DFT results

crystal; symmetry; system; functional; remark; result; measured
Mg3Ru; Pm-3m; -; r2SCAN; -; "max. atomic moment 1.35 μ_B; saturation magnetization 0.23 T; absolute DOS spin polarization at EF 38 %; ferromagnetic stabilization energy relative to the lowest competing magnetic order 49.7 meV per magnetic atom"; -
BaRh2PbBi; I4mm; -; r2SCAN; -; "calculated density 9.61 g/cm^3; atomization energy per atom 4.05 eV atom⁻¹; N(EF) 0.61 per eV per atom"; -
Y2MnS4; Fd-3m; -; r2SCAN; -; "shear modulus μ 27 GPa; Young modulus 71 GPa"; -
K₄Li₂Y₃H₁₁; I4mm; -; PBE; -; theoretical band gap Eg 0.00 eV; -
Ca₂BC₂N₂(CN); Cm; -; r2SCAN+rVV10; -; average volume per atom 14.6 Å3/atom; -
NbTc₂Sb (110) surface; Fm-3m; -; r2SCAN+rVV10; -; work function φ 4.33 eV; -
ScNiSn; Pnma; -; PBE; -; net magnetization 0.00 μB/atom; -
KFeO₂ (potassium ferrite); P3₂21; -; r2SCAN+U; -; net magnetization 0.00 μB/atom; -
KBrF4; I4/mcm; -; PBE; -; net magnetization 0.00 μB/atom; -
Ba₂EuO₃; R-3m; -; r2SCAN+rVV10; the magnetic order is undecided; "max. atomic moment 6.60 μ_B; saturation magnetization 0.00 T; absolute DOS spin polarization at EF 0.0 %; ferromagnetic stabilization energy relative to the lowest competing magnetic order -2 meV per magnetic atom"; -
Rb2O2; Immm; -; G0W0 from r2SCAN, before the exciton; -; theoretical fundamental gap from G0W0 without electron–hole interaction 4.49 eV; -
Rb2Au7As4; C2; -; PBE; -; net magnetization 0.00 μB/atom; -
Eu₂ZnH₄Cl₂; P3; -; r2SCAN; -; "max. atomic moment 6.79 μ_B; saturation magnetization 1.04 T; ferromagnetic stabilization energy relative to the lowest competing magnetic order 1 meV per magnetic atom"; -
ZnSO₄ (zinc sulphate); P-43n; -; r2SCAN; -; net magnetization 0.00 μB/atom; -
HgB2S4; I-4; compare: mixture; PBEsol; -; "volume V from the PBE functional revised for solids (PBEsol) 16.84 Å3/atom; E_f (PBEsol) -0.345 eV atom⁻¹"; -
YNb₄N₃; R-3m; -; r2SCAN; -; net magnetization 0.00 μB/atom; -
Nb₃GeN; Cmcm; -; r2SCAN; -; "shear modulus μ 101 GPa; Young modulus 264 GPa"; -
HfGe2; Cmcm; -; PBE; -; "shear modulus μ 67 GPa; Young modulus 167 GPa"; -
GeSbI₂; P-3m1; -; HSE06; -; theoretical band gap Eg 0.27 eV; -
AgRhSe₂; R-3m; -; r2SCAN; -; net magnetization 0.00 μB/atom; -
RbPb₂Ta₃O₁₀; Amm2; -; r2SCAN; -; E_form -2.61 eV atom⁻¹; -
RbKCoO₃; Ama2; -; r2SCAN+U; -; E_form -1.38 eV atom⁻¹; -
Fe2Se5; Cmm2; -; r2SCAN linear response; -; "width of the magnon spectrum calculated by linear response 227 meV; Curie-Weiss temperature from linear response -1881 K; magnon velocity vm calculated by the linear-response method 95.5 km/s; T_N^MFA (linear response) 1751 K"; -
SiO₂N; R3; -; G0W0 from r2SCAN; -; "smallest direct quasiparticle gap from G0W0 on top of r2SCAN 10.49 eV; direct QP gap minus fundamental QP gap (G_0W_0 from r2SCAN) 0.12 eV"; -
BiSiSe3; R-3; -; r2SCAN+rVV10; -; E_form -0.48 eV atom⁻¹; -
NbFeB; P-62m; -; PBE; -; E_form -0.58 eV atom⁻¹; -
Cr2S3; Pnma; -; r2SCAN+rVV10; -; average volume per atom 17.8 Å3/atom; -
cubic CoSe2; Pa-3; -; PBE; -; E_form -0.28 eV atom⁻¹; formation enthalpy = -105.5 kJ/mol, or -0.3645 eV/atom (298.15 K, selected mean of calorimetric and electrochemical cell values)
Li₂Ag₄O₃; C2/m; -; PBEsol, Reuss's bound at 300 K; -; bulk modulus in the Reuss approximation at room temperature calculated with the PBEsol functional 70 GPa; -
K₂Sn₂S₅; C2/c; -; r2SCAN; -; "negative of the reaction energy for O₂ uptake 4.52 eV per molecule; O₂ mass uptake (step 1) 13.4 %"; -
Cr₂TiNbO₈; Imm2; -; the learned potential PET-OMATPES, at its own relaxed structure and not DFT's; -; "equilibrium volume predicted by a machine-learned interatomic potential 10.45 Å3/atom; MLIP formation energy (MLIP-relaxed structures) -2.667 eV atom⁻¹; formation energy with respect to competing phases, with relaxations and energies from the same ML interatomic potential 29 meV atom⁻¹"; -
NdTl; Pm-3m; -; r2SCAN; -; average volume per atom 29.4 Å3/atom; volume = 28.49 Å³/atom (diffraction)